Computed values

Within LDA, CuZr2Sb3 [P-4m2, tetragonal] (+1% biaxial strain in the (001) plane) is found to have a density of states within about 0.2 eV of the Fermi level of 0.529 states/eV per atom, an energy relative to the unstrained cell of 2.232 meV/atom and a mean in-plane stress, positive in tension of 1.792 GPa.

MnFeSe2 [P-4m2, tetragonal] (+1.5% uniaxial strain along [001]) was studied in LDA, where its density of states within about 0.2 eV of the Fermi level equals 0.890 states/eV per atom, its mean Fermi velocity equals 2.363 10⁵ m/s, its spin polarisation near the Fermi level equals 5.12 % and its largest spin moment on one atom equals 1.727 μB.

Within HSEsol, Cr6GaP [Pm-3, cubic] is found to have a density of states within about 0.2 eV of the Fermi level of 0.457 states/eV per atom, a shear modulus (Hill average) of 167.9 GPa, a Young's modulus (Hill average) of 423.3 GPa, an elastic constant C11 of 556.0 GPa, an elastic constant C12 of 164.2 GPa and an elastic constant C44 of 151.4 GPa.

C7H4BrNS [P21, monoclinic] was studied in r2SCAN0, where its computed band gap equals 4.31 eV.

Within r2SCAN, CaLaPt2Si4 [Amm2, orthorhombic] is found to have an energy of formation of -0.97 eV/atom.

Within PBEsol, PdNiCuIn [Pmmm, orthorhombic] is found to have an energy of formation of -0.23 eV/atom.

Pt2NiPdGe2 [P-4m2, tetragonal] was studied in vdW-DF-C09 (remark: doubtful: it includes the strain energy of another functional's geometry), where its energy of formation equals -0.31 eV/atom.

sphalerite-type cadmium(II) selenide (+0.8% biaxial strain in the (110) plane) was studied in r2SCAN, where its computed smallest direct gap equals 0.960 eV. Experiment gives unstrained CdSe (sphalerite, F-43m) a band gap of 1.7 eV (300 K, direct).

Within revTPSS, SbRuO3 [Pm-3m, cubic] is found to have a volume of 12.1 Å³/atom.

Within vdW-DF-cx, WRu [Imma, orthorhombic] is found to have a density of states within about 0.2 eV of the Fermi level of 1.077 states/eV per atom and a mean Fermi velocity of 3.196 10⁵ m/s.

Within PET-OMat-S (machine-learned potential), Co3Pd5 [P4/mmm, tetragonal] (-3% biaxial strain in the (001) plane) is found to have a volume of 13.4 Å³/atom.

SbBS [R-3m, rhombohedral] was studied in LDA (remark: doubtful: it includes the strain energy of another functional's geometry), where its energy of formation equals 0.37 eV/atom.

Within HSE06, Co2AuSn4 [R-3m, rhombohedral] (at 2.5 GPa) is found to have a density of states within about 0.2 eV of the Fermi level of 0.337 states/eV per atom.

Within HSE06, La4Pd3Rh [P-1, triclinic] (-1% biaxial strain in the (001) plane) is found to have a volume of 25.0 Å³/atom.

Within MACE-MPA-0 (machine-learned potential), PuPt2 [Fd-3m, cubic] is found to have a volume of 19.3 Å³/atom. In experiments on it, the volume is 18.53 Å³/atom (diffraction).

Within LDA, Li3SbSSe3 [R3m, rhombohedral] is found to have an energy of formation of -0.69 eV/atom.

SrCu2SiS4 [P-421m] was studied in mTASK, where its density of states within about 0.4 eV of the Fermi level equals 0.497 states/eV per atom.

Within r2SCAN+SOC, KLaS2 (potassium lanthanum sulfide) [R-3m, rhombohedral] is found to have a hole mass (harmonic mean over directions) of 0.849 m_e.

Within HSE03, PdAu2In2 [P-3m1, trigonal] is found to have a density of states within about 0.2 eV of the Fermi level of 0.327 states/eV per atom.

Within MVS, HfIrFeB2 [I-4m2, tetragonal] is found to have a density of states within about 0.2 eV of the Fermi level of 0.591 states/eV per atom.

Within r2SCAN, Pt3FePdNi3 [P4mm, tetragonal] is found to have a net moment of 0.89 μB/atom.

Within TASK, ZnSiSbAs [I212121, orthorhombic] is found to have a mean electron mass of 0.14 m_e.

Within MS-PBEl, Nb2MoO8 [Cmm2, orthorhombic] (at 7.5 GPa) is found to have a hole mass (harmonic mean over directions) of 2.256 m_e.

C24H16N2 [P21/c, monoclinic] was studied in SevenNet-l3i5+D3(BJ) (machine-learned potential), where its volume equals 9.0 Å³/atom. In the lab, it shows a volume of 9.37 Å³/atom (113 K, diffraction).

NaP3O8 [C2/m, monoclinic] was studied in HSE06, where its volume equals 11.5 Å³/atom.

Hg3ZnS2Se2 [Cmm2] was studied in PBEsol, where its volume equals 25.5 Å³/atom.

LiSeO2F [P21/m, monoclinic] was studied in PBEsol, where its mean electron mass equals 2.94 m_e.

Within PBEsol+DMFT, MnGeBr4 [C2/m, monoclinic] is found to have a largest lasting moment of a d shell in the paramagnet of 4.870 μB and a largest instantaneous moment of a d shell of 4.883 μB.

Tl2O6BrCl [R3m] was studied in BLYP, where its volume equals 20.7 Å³/atom.

Within LDA, In4GaP4Bi [R3m] (remark: doubtful: it includes the strain energy of another functional's geometry) is found to have an energy of formation of -0.13 eV/atom.

Fe3Pd2Ni [Imma, orthorhombic] (+1.6% biaxial strain in the (001) plane, other dimensions held) was studied in r2SCAN, where its computed band gap equals 0.00 eV.

Within WC, Ca2MgSi2O7 (dicalcium magnesium disilicate) [P-421m, tetragonal] (remark: doubtful: it includes the strain energy of another functional's geometry) is found to have an energy of formation of -2.99 eV/atom. Measurements on it find a formation enthalpy of -3865.6 kJ/mol (akermanite, 298 K, calorimetry).